First-principles data

Compound, Space group, Functional, Bulk modulus B [GPa], measured
calcium copper oxide Ca2CuO3, "Immm, no. 71", "revPBE+D3, Reuss's bound, as under hydrostatic pressure", 111, -
calcium oxide CaO, -, r²SCAN, 117, "bulk modulus 111 GPa (lime, 298 K, isothermal)"
Be3Al2Si6O18 beryl, -, "PET-MAD, Reuss's bound at 300 K, on a structure that the potential relaxed and DFT didn't", 172, "bulk modulus 180 GPa (beryl, hexagonal, single crystal, single-crystal elasticity measurement)"
cubic KNbO3, -, HSE06, 202, "KNbO3 (orthorhombic, Amm2): bulk modulus 143 GPa (300 K, isothermal, Murnaghan fit up to 12 GPa, X-ray diffraction under pressure)"